We ran GGA-PBEsol on YScInN3 [P3m1] and found that its cell volume per atom is 13 Å^3/atom.
We ran PET-MAD-S 1.6 (machine-learned potential) on zircon-type hafnium orthosilicate and found that its cell volume per atom is 11 Å^3/atom. As measured, it has a volume of 10.73 Å³/atom (diffraction).